Simulation summary

Crystal  Symmetry  Method  Result  experiment
YCo3B2  P6/mmm  revPBE  net moment 0.00 μB/atom  -
NdPO₄  P2₁/c  vdW-DF3-opt2  elastic constant C33 206 GPa; elastic constant C44 56.4 GPa; elastic constant C66 52.5 GPa  -
hcp Re  P6₃/mmc  PBE0  elastic constant C33 781 GPa; elastic constant C44 142 GPa; elastic constant C66 235 GPa  C33 682.7 GPa (single crystal, 300 K), C44 162.5 GPa (single crystal, 298 K, adiabatic), C66 171.4 GPa (hexagonal, single crystal, 298 K)
monoclinic NiP₂  -  r2SCAN  calculated band gap 0.52 eV  optical gap 0.73 eV (298 K)
LaCuOSe  P4/nmm  MS2  calculated band gap 1.65 eV  band gap 2.8 eV (powder, diffuse reflectance absorption edge)
Zr₂InC MAX phase  P6₃/mmc  LAK  volume 19.1 Å³/atom  -
CaGa₂O₄  Pna2₁  PBE0  energy of formation -2.34 eV/atom  -
BaFe₂Se₃  Pnma  PBE+D3  volume 23.6 Å³/atom  volume 24.50 Å³/atom (5 K, diffraction)